First-principles data

PBE run on CuAl2O4 spinel finished: total magnetic moment per atom = 0.14 μB/atom
r2SCAN+rVV10 run on CrI2 [Cmc21] finished: total magnetic moment per atom = 1.33 μB/atom
LDA run on MnFeTe2 [P-4m2, No. 115], two-dimensional crystal, 1 layer finished: total magnetic moment per atom = 1.01 μB/atom
PBE run on B2 CoTi (110), 8.4 Å film (remark: doubtful) finished: total magnetic moment per atom = 0.12 μB/atom
LDA run on B35 FeGe finished: total magnetic moment per atom = 0.65 μB/atom; vs experiment: FeGe (cubic B20, P213): saturation moment per atom = 0.5 μB
r2SCAN run on GdPd2P2 (100) [I4/mmm, No. 139], 8.2 Å film finished: total magnetic moment per atom = 1.45 μB/atom
LDA run on CdNiO2 (11-20) [P3m1, No. 156], 4.9 Å film finished: total magnetic moment per atom = 0.50 μB/atom
r2SCAN+rVV10 run on MnB2 [P6/mmm, No. 191] (remark: not the ground state) finished: total magnetic moment per atom = 0.93 μB/atom; vs experiment: saturation moment per atom = 0.0833 μB (AlB2 type, bulk magnetic measurements)
BLYP run on A15 V3Ga (remark: doubtful) finished: total magnetic moment per atom = 0.07 μB/atom
LDA run on TiNiSi-type MnCoSi (100), 11.4 Å film finished: total magnetic moment per atom = 1.23 μB/atom
PBEsol run on TiCrSb2, (10-10) film, about 14 Å thick, with As for the outermost Sb finished: total magnetic moment per atom = 0.61 μB/atom
r2SCAN run on MoNiSi (110) [F-43m, No. 216], 7.9 Å film finished: total magnetic moment per atom = 0.28 μB/atom
LDA (VWN) run on bcc Fe finished: total magnetic moment per atom = 2.15 μB/atom; vs experiment: saturation moment per atom = 2.218 μB (0 K)
PBEsol run on rock salt MnO (001), 4.3 Å film (remark: not the ground state) finished: total magnetic moment per atom = 2.38 μB/atom
PBEsol run on TiV3Pd4Si4 [Pm] finished: total magnetic moment per atom = 0.18 μB/atom
PBEsol run on RhCo [R-3m, No. 166] finished: total magnetic moment per atom = 1.15 μB/atom
PBEsol run on WCoIr [Imma, No. 74] finished: total magnetic moment per atom = 0.33 μB/atom
PBE run on L10 NiFe (101) [P4/mmm, No. 123], 10.3 Å film finished: total magnetic moment per atom = 1.67 μB/atom
PBEsol+U run on HfZrVTiO8 [Cmm2] finished: total magnetic moment per atom = 0.08 μB/atom
PBE run on Ni2GeSi, (100) slab, about 9 Å thick, with V for the outermost Ge finished: total magnetic moment per atom = 0.25 μB/atom
LDA run on NbV3O8 [C222, No. 21] finished: total magnetic moment per atom = 0.32 μB/atom
LDA run on ScVSi4, (110) film, about 8 Å thick (on the ordered crystal's own axes), with La for the outermost Sc (remark: doubtful: the cells may differ in a second way, such as a distortion that only some of them made, so their differences needn't come from the stated change) finished: total magnetic moment per atom = 0.00 μB/atom
r2SCAN run on NiPSe2S, two-dimensional crystal (remark: not the ground state) finished: total magnetic moment per atom = 0.40 μB/atom
PBE run on CoAl [Pmmn, No. 59] finished: total magnetic moment per atom = 0.06 μB/atom
r2SCAN+rVV10 run on ZnAlCrS4 [Imma, No. 74] finished: total magnetic moment per atom = 0.43 μB/atom
PBEsol run on TiRuO4 [Cmmm], (010) surface, 9.9 Å film finished: total magnetic moment per atom = 0.20 μB/atom
PBE run on VO2 (010) [Pnma, No. 62], 7.7 Å film finished: total magnetic moment per atom = 0.33 μB/atom
r2SCAN run on CrTiZrN3 (010) [Imm2, No. 44], 6.6 Å film finished: total magnetic moment per atom = 0.42 μB/atom
PBE run on CoFe (010) [Cmme, No. 67], 5.9 Å film finished: total magnetic moment per atom = 2.20 μB/atom
revPBE run on Fe3NiB2 [Fmm2, No. 42] finished: total magnetic moment per atom = 0.99 μB/atom
PBEsol run on Cr2Cl3Br3, two-dimensional crystal finished: total magnetic moment per atom = 0.75 μB/atom
PBEsol run on CoSb2O6 [P42/mnm] finished: total magnetic moment per atom = 0.34 μB/atom